Simulation summary

Task: estimate the rVV10 result for CuCd(SeO3)2 (space group P21/c) (remark: in its own antiferromagnetic order).
Answer: net moment 0.00 μB per atom

Q: What does DFT (r2SCAN) give for filled skutterudite LaRu4P12?
A: The energy of formation is -0.77 eV per atom.

Q: What does hybrid DFT (HSE06) give for cubic potassium tantalate?
A: The volume is 12.7 Å³ per atom.
When it is measured, the volume is 12.69 Å³/atom (298 K, diffraction).

Task: estimate the DFT-PBE result for CeIn3 (space group Pm-3m).
Answer: lattice constant a 4.718 Å
Experiment gives it a = 4.691 Å (diffraction).

Q: What does DFT-PBE give for Lu5In3 (space group P63/mcm)?
A: The lattice constant a is 8.891 Å and the lattice constant c is 6.386 Å.

Task: estimate the optB88-vdW result for lacunar spinel GaV4Se8 (space group F-43m).
Answer: lattice constant a 10.231 Å
As measured, it has a = 10.135 Å (diffraction).

Task: estimate the DD-r²SCANH with spin-orbit coupling result for KH3Se2O6 (space group Pbcn) (on the r2SCAN+rVV10 structure).
Answer: calculated band gap 7.99 eV
Experiment gives KH3Se2O6 (Pbcn) an optical gap of 4.9 eV (single crystal, 298 K, approximate value, optical absorption edge).

Q: What does vdW-DF2 give for Ni3Sn-type lanthanum trialuminide?
A: The volume is 23.7 Å³ per atom.

Q: What does AM05 give for FeB-type TiSi (space group Pnma)?
A: The energy of formation is -0.87 eV per atom.
Experimentally, it has a formation enthalpy of -39.2 kcal/mol (298 K).

Q: What does r²SCAN+rVV10 give for MnNi (space group P4/mmm)?
A: The cohesive energy is 4.48 eV per atom.

Q: What does DFT (r2SCAN) give for tetragonal barium carbide?
A: The lattice constant a is 4.413 Å and the lattice constant c is 7.279 Å.
Experiment gives BaC2 (I4/mmm) a = 4.4, c = 7.06 Å (C11 type).

Q: What does DFT-PBEsol give for BaYb2CuO5 (space group Pnma)?
A: The elastic constant C33 is 171 GPa, the elastic constant C44 is 58.2 GPa and the elastic constant C66 is 49.5 GPa.

Task: estimate the DFT-PBEsol result for β-cobalt aluminide.
Answer: volume 11.2 Å³ per atom

Task: estimate the BLYP result for lithium azide (space group C2/m).
Answer: calculated least direct gap 4.20 eV

Q: What does BLYP give for La4FeSb2S10 (space group Pbcm)?
A: The volume is 24.5 Å³ per atom.
Experiment gives it a volume of 22.43 Å³/atom (293 K, diffraction).

Task: estimate the LAK result for rhombohedral bismuth triiodide (space group R-3).
Answer: lattice constant a 7.798 Å and lattice constant c 21.273 Å
In the lab, it shows a = 7.5, c = 20.68 Å (BiI3 type).